Crystal; Space group; System; observed; Method; Result
YRu2Ge2; I4/mmm; -; -; DFT-PBE; "crystallographic density D_x 8.07 g cm⁻³; decomposition energy (negative if stable) -66 meV per atom; cohesive energy E_c 5.67 eV/atom; electronic density of states at the Fermi level N(E_F) 0.55 per eV per atom"
lithium beryllium aluminum telluride LiBe2AlTe4; I-42m; -; -; r²SCAN+rVV10; "crystallographic density D_x 4.57 g cm⁻³; decomposition energy (negative if stable) 41 meV per atom; cohesive energy E_c 3.50 eV/atom"
calcium bismuth bromide CaBiBr2; P-3m1; -; -; r²SCAN+rVV10; "crystallographic density D_x 4.93 g cm⁻³; decomposition energy (negative if stable) 27 meV per atom; cohesive energy E_c 3.62 eV/atom"
TlF3; Pnma; -; -; r²SCAN+rVV10; calculated direct gap E_g^dir 2.02 eV
lutetium hafnium nitride LuHfN; P4/nmm; -; -; DFT (r2SCAN); magnetic moment per atom 0.00 μ_B/atom
Br3 Gd1 N1; F222; -; -; hybrid DFT (HSE06); calculated energy band gap 5.04 eV
KHg3 intermetallic; Fm-3m; NM calculation; KHg3 (phase not stated): formation enthalpy = -20 kcal/mol (298 K); DFT (r2SCAN); ΔE_f -0.23 eV/atom
lithium manganese chromium oxide LiMn2CrO6; R3; -; -; r²SCAN+U; "site magnetic moment (max.) 2.73 μ_B; saturation magnetization 1.13 T; magnetic energy difference ΔE = E_other − E_FM (lowest-energy other order) 3.2 meV per magnetic atom"
Cl2 H3 O1; C2/m; -; -; r²SCAN+D4; cell volume per atom 15.5 A^3/atom
RbSnBSe3; Cm; -; -; hybrid DFT (HSE06); calculated energy band gap 2.75 eV
aluminum chromium oxide AlCrO3; R3c; double counting: following, kelvin: 600; -; PBEsol+DMFT at 600 K; magnetic-ion character at the poorer band edge in DMFT, set to 0 if gapless or if a wide band determines the gap 83 %
rubidium platinum sulfide Rb2PtS2; Immm; -; -; r²SCAN+rVV10; bulk modulus K 41 GPa
barium gadolinium cobalt oxide Ba3Gd2Co2O10; P321; -; -; DFT (r2SCAN); cell volume per atom 19.3 A^3/atom
Sc3In3Sn4 intermetallic; Amm2; -; -; DFT (r2SCAN); bulk modulus K 67 GPa
TlAuI2; I41/amd; -; -; hybrid DFT (HSE06); calculated energy band gap 2.21 eV
KBH4 (potassium borohydride); P63mc; -; KBH4 (P42/nmc): volume = 12.01 Å³/atom (diffraction); DFT-PBE; cell volume per atom 14.2 A^3/atom